DFT results

According to GGA-PBE, VMoN2 (P-6m2) has a volume of 9.4 Å³/atom.
According to GGA-PBE, cubic antiperovskite Sr3SnO (uniaxial strain ε = -3% along [110]) has a volume of 27.3 Å³/atom.
According to r2SCAN meta-GGA, SrBiSbO6 (P312, no. 149) has a volume of 15.3 Å³/atom.
According to GGA-PBE, TaCo2Al (P4/mmm) has a volume of 12.9 Å³/atom.
At the GGA-PBEsol level, TaW (R-3m, no. 166) shows a volume of 17.1 Å³/atom.
According to rVV10, GeTiCSn (R3m) has a volume of 20.2 Å³/atom.
According to GGA-PBE, FeNiB2 (Pmn21) (-1.5% uniaxial strain along [100]) has a volume of 7.9 Å³/atom.
According to GGA-PBEsol, Ga2AlAs3 (Imm2, no. 44) (under biaxial strain of +1% in the (001) plane) has a volume of 23.0 Å³/atom.
When BaTiO3 (Pm-3m) is measured, the volume is 12.86 Å³/atom (diffraction). According to PBE+U, cubic barium titanate (Pm-3m, no. 221) has a volume of 13.1 Å³/atom.
According to rev-vdW-DF2, Sn6C5Ge (P3m1, no. 156) has a volume of 18.0 Å³/atom.
Experimentally, NiFe (P4/mmm) has a volume of 11.49 Å³/atom (diffraction). At the PET-OMat-S (machine-learned potential) level, L10 NiFe (Cmmm symmetry prior to relaxation) shows a volume of 11.2 Å³/atom.
When SnSe (Fm-3m) is measured, the volume is 27.27 Å³/atom (diffraction). According to PET-OMat-S (machine-learned potential), NaCl-type tin selenide has a volume of 27.8 Å³/atom.
At the vdW-DF level, SnMoS4 (P3m1) shows a volume of 23.0 Å³/atom.
At the SevenNet-l3i5 (machine-learned potential) level, GaAl2N3 (Cm, no. 8) shows a volume of 11.0 Å³/atom.
When unstrained TaSi2 (P6422) is measured, the volume is 14.47 Å³/atom (diffraction). According to GGA-PBEsol, C40 TaSi2 (P6422) (-1.5% biaxial strain in the (11-20) plane) has a volume of 14.0 Å³/atom.
In experiments on Li2ZrTeO6 (R3), the volume is 10.69 Å³/atom (diffraction). According to MACE-MPA-0 (machine-learned potential), Li2ZrTeO6 (R3, no. 146) has a volume of 11.3 Å³/atom.
At the PBE+D3(BJ) level, Al3B5N8 (Pm) shows a volume of 9.7 Å³/atom.
Experimentally, SrZn2Sb2 (P-3m1) has a volume of 27.06 Å³/atom (diffraction). At the GGA-PBEsol level, SrZn2Sb2 (P-3m1, no. 164) shows a volume of 26.5 Å³/atom.
According to GGA-PBEsol, La2FeScO6 (P4/mmm, no. 123) has a volume of 12.0 Å³/atom.
At the MACE-MPA-0 (machine-learned potential) level, IrCo2 (C2/m, no. 12) shows a volume of 12.4 Å³/atom.
According to GGA-PBEsol, InGaAsSb (R3m, no. 160) has a volume of 28.4 Å³/atom.
According to SevenNet-l3i5 (machine-learned potential), Ba2TiMoO6 (P4/mmm, no. 123) has a volume of 13.8 Å³/atom.
According to DFT-LDA, In5P3As2 (R3m, no. 160) has a volume of 25.7 Å³/atom.
In the lab, AlAs (F-43m) shows a volume of 22.67 Å³/atom (diffraction). According to r2SCAN meta-GGA, zinc-blende AlAs (F-43m) has a volume of 22.9 Å³/atom.